orthorhombic Sr$_2$ZnTiO$_5$ (No. 46) / r²SCAN / modulus of rigidity: 51 GPa / Young modulus: 133 GPa
alpha-IrSn$_4$ / r²SCAN / V/N: 23.3 Å³ per atom [experiment: IrSn4 (I41/acd): volume 22.66 Å³/atom (diffraction)]
orthorhombic BeAu$_2$O$_4$ (No. 70) / r2SCAN+rVV10 / density: 9.93 g/cm³ / signed distance to the hull of all other phases (positive above): 187 meV per atom / cohesive energy of the solid: 4.08 eV/atom
orthorhombic Mn$_2$ZnN (No. 63) / r²SCAN / modulus of rigidity: 76 GPa / Young modulus: 184 GPa
orthorhombic Cs$_3$SbS$_4$ (No. 62) / r²SCAN / E$_{form}$: -1.12 eV/atom
tetragonal BiAsO$_4$ (No. 141), Ge incorporated on the As sublattice / the study of a defect (r2SCAN, against HSE06's band edges, with one trapped carrier's self-interaction removed) / defect formation energy (DFE) with E$_F$ at the center of the band gap, under defect-favoring growth conditions: 0.19 eV
MgAgAs-type ErPdSb / r²SCAN (remark: 4f moments left out) / net magnetization: 0.00 μB/atom
IrCuGe2 (Pnnm) / r²SCAN / E$_{form}$: -0.15 eV/atom